DFT results

Li2SrHfGe2 (P-62m) (-3.6% uniaxial strain along [11-20]) was studied in PBE, where its volume equals 20.1 Å³/atom.
Within PBEsol, In$_{4}$PSb$_{3}$ (Pmm2, No. 25) (+1.2% uniaxial strain along [001]) is found to have a calculated band gap of 0.00 eV.
When MnTe (P63/mmc) is measured, the ordered moment is 4.62 μB (for Mn, at 2 K, by neutron diffraction, on a single crystal). MnTe (P6$_{3}$/mmc, No. 194) (+1% uniaxial strain along [11-20]) was studied in PBEsol (remark: not the ground state), where its largest spin moment on one atom equals 3.505 μB, its energy relative to the unstrained cell equals 0.374 meV/atom and its uniaxial stress, positive in tension equals 0.599 GPa.
SnGeSSe$_{3}$ (P3m1, No. 156) (-1% uniaxial strain along [1-100]) was studied in r2SCAN+D3(BJ), where its energy relative to the unstrained cell equals 0.898 meV/atom and its uniaxial stress, positive in tension equals -1.163 GPa.